| Formula | Space group | System | Method | net magnetization [Bohr magnetons per atom] | experimental value |
|---|---|---|---|---|---|
| Cs₂NpI₆ | Fm-3m | - | DFT-PBEsol | 0.33 | - |
| MnCo₂B₄ | Immm | up-up-down-down antiferromagnetic order | rMS-RPBEl | 0.00 | - |
| L10 NiPt | - | under biaxial strain of +2.4% in the (100) plane | DFT-PBEsol | 0.50 | unstrained Ni0.5Pt0.5 (alloy, Fm-3m): saturation moment per atom = 0.22 μB (average moment per atom) |
| NbRu₂CoAl₂ | Pmma | - | MS-B86bl | 0.02 | - |
| ZrFeRu4 | F-43m | on the lattice of ZrFeCo4 | DFT-PBEsol | 0.53 | - |
| MnHgTe2 | R-3m | spins tetrahedral | DFT-PBEsol | 0.00 | - |
| MgCo4Zn3 | P4/mmm | - | LDA (VWN) | 0.61 | - |
| RhCo₂Ni₈ | C2/m | under biaxial strain of -2.4% in the (010) plane | DFT-r2SCAN | 0.93 | - |